First-principles data

Q: What does r²SCAN+rVV10 give for TaHg₄Cl₆ (Cmcm)?
A: The ρ_calc is 6.86 g/cm3, the energy above the lowest-energy combination of other phases is -13 meV atom⁻¹, the cohesive energy is 2.79 eV per atom and the electronic density of states at the Fermi level N(EF) is 0.06 per eV per atom.

Q: What does HSE06 give for Ba2ZnF6 (I4/m)?
A: The calculated Eg^dir is 7.65 eV and the ρ_calc is 5.17 g/cm3.

Task: estimate the r2SCAN result for MgPbAgF₅ (C2/c).
Answer: cell volume per atom 13.3 Å3/atom

Task: estimate the HSE06 result for SnTlF₃ (Amm2).
Answer: calculated Eg^dir 3.14 eV

Task: estimate the r2SCAN result for ZnPdMg₂ (Fm3̄m).
Answer: ρ_calc 5.60 g/cm3, energy above the lowest-energy combination of other phases 54 meV atom⁻¹, cohesive energy 2.67 eV per atom and electronic density of states at the Fermi level N(EF) 0.28 per eV per atom

Task: estimate the r²SCAN+rVV10 result for GaRhNbLi (F4̄3m).
Answer: net spin moment 0.00 μ_B/atom

Q: What does r2SCAN give for tetragonal BaCN₂?
A: The electron effective mass m* is 0.69 m₀.

Task: estimate the r²SCAN+D4 result for W₂O₅Cl₂ (Fmm2).
Answer: E_form -2.04 eV per atom

Q: What does r²SCAN+rVV10 give for K2Na2SrP2 (R-3m)?
A: The net spin moment is 0.00 μ_B/atom.

Task: estimate the r2SCAN result for AlNaK₄S₄ (I222).
Answer: electron effective mass m* 0.37 m₀

Task: estimate the harmonic phonons (r²SCAN+U, with PBEsol+U's Born charges) result for LiCo2AlO4 (Cmmm) (element: Li).
Answer: lowest optical phonon frequency at Γ from r2SCAN+U (negative if imaginary) 155 cm⁻¹, highest Γ-point phonon frequency without LO-TO splitting (r2SCAN+U) 617 cm⁻¹, min ωph(q) over cell-doubling q (r2SCAN+U, < 0 if imaginary) 100 cm⁻¹, wavenumber of the largest imaginary mode at the r²SCAN+U level (written as negative, 0 if absent) 0 cm⁻¹, phonon ω_max (r2SCAN+U) 687 cm⁻¹ and ⟨ωph⟩ (r2SCAN+U) 363 cm⁻¹

Q: What does r2SCAN give for NdLi₃Sb₂ (P3̄m1) (remark: 4f levels left out)?
A: The calculated VBM–CBM gap is 0.00 eV.

Task: estimate the r²SCAN+rVV10 result for ScAuCs₂I₆ (P4/mmm).
Answer: ρ_calc 5.22 g/cm3 and cohesive energy 3.07 eV per atom

Task: estimate the r2SCAN result for CdCs₆Te₄ (P6₃mc).
Answer: clamped-ion dielectric permittivity ε(∞) 4.05

Q: What does r²SCAN, averaged at 300 K give for FeSr₂O₃ (Immm)?
A: The mean hole effective mass mh* is 1.642 m₀.

Q: What does r2SCAN give for Ni₂Ca₆Si (P3̄m1)?
A: The cell volume per atom is 31.8 Å3/atom.

Task: estimate the HSE06 result for BaPdH4 (Immm).
Answer: calculated Eg^dir 3.47 eV

Task: estimate the HSE06 result for VMoO₆H (Cm).
Answer: calculated VBM–CBM gap 4.38 eV

Q: What does r2SCAN give for Al₃ScC₂O₂ (R3̄m) (remark: without LO-TO splitting)?
A: The highest-frequency Γ mode without LO–TO splitting is 748 cm⁻¹.

Task: estimate the r2SCAN result for AcBa₂N₂I (Pc).
Answer: ρ_calc 6.51 g/cm3, energy above the lowest-energy combination of other phases 21 meV atom⁻¹ and cohesive energy 4.32 eV per atom

Task: estimate the vdW-DF3-opt2 result for Cl2OF4 (C2).
Answer: E_form -0.54 eV per atom

Q: What does r²SCAN+rVV10 give for ThCSb (P4/nmm)?
A: The calculated VBM–CBM gap is 0.00 eV.

Q: What does isotropic Eliashberg theory in PBEsol give for PtPb2 (Pa-3)?
A: The isotropic Eliashberg Tc is 2.9 K.

Q: What does r2SCAN give for α-BiF₃?
A: The frequency of the highest optical mode at q = 0 neglecting LO–TO splitting is 353 cm⁻¹.

Q: What does r2SCAN give for ferruccite (NaBF4) (Cmcm)?
A: The cell volume per atom is 11.6 Å3/atom.
In the lab, it shows a volume of 12.11 Å³/atom (diffraction).

Task: estimate the G₀W₀@r²SCAN result for K₂TeS₂ (Imm2).
Answer: smallest direct energy gap from single-shot GW with r²SCAN orbitals and eigenvalues 2.53 eV and offset of the smallest direct gap above the band gap in G0W0 starting from r2SCAN 0.08 eV

Task: estimate the HSE06 result for ScTl₂KCl₆ (Fm3̄m).
Answer: calculated Eg^dir 5.10 eV

Q: What does PBEsol give for VO₂F (Cc)?
A: The max. thickness-shear k² is 38.2 %, the maximum effective transverse piezoelectric coefficient e31,f is 2.01 C/m2 and the maximum energy harvesting figure of merit e31,f²/ε is 9.1 GPa.

Q: What does r²SCAN+rVV10 give for double perovskite Cs2BiInBr6 (Fm-3m)?
A: The ρ_calc is 4.47 g/cm3, the energy above the lowest-energy combination of other phases is 72 meV atom⁻¹ and the cohesive energy is 2.90 eV per atom.

Task: estimate the PBEsol result for CdTh₃N (Pm3̄m).
Answer: calculated VBM–CBM gap 0.00 eV

Task: estimate the r²SCAN+rVV10 result for cubic ZrSrO₃.
Answer: E_form -3.60 eV per atom
As measured, ZrSrO3 (Pnma) has a formation enthalpy of -1767.3 kJ/mol (298 K).

Q: What does an independent-particle absorption spectrum (r²SCAN, shifted to HSE06's gap) give for dolomite-type CaSnB₂O₆ (gap: HSE06, wavelength: 589, thickness: 500)?
A: The calculated absorption onset offset E_onset − Eg is 0.38 eV, the spread of the absorption onset energy E_onset between polarisations is 0.71 eV, the α(589 nm) is 0.00 per μm, the theoretical maximum solar cell efficiency for a film 500 nm thick is 0.0 %, the RI at 589 nm is 1.74 and the birefringence at 589 nm is 0.078.
In the lab, it shows a refractive index of 1.66 (nordenskiöldine, dolomite type, at 589 nm, along c, natural mineral) and a size of the birefringence of 0.118 (nordenskioldine).